Simulation summary

Compound & Space group & expt. & Method & Volume [Å³ per atom] \\
\hline
Ga$_2$MgSc$_2$ & P4/mbm, no. 127 & volume = 20.07 Å³/atom (293 K, diffraction) & DFT-r2SCAN & 19.9 \\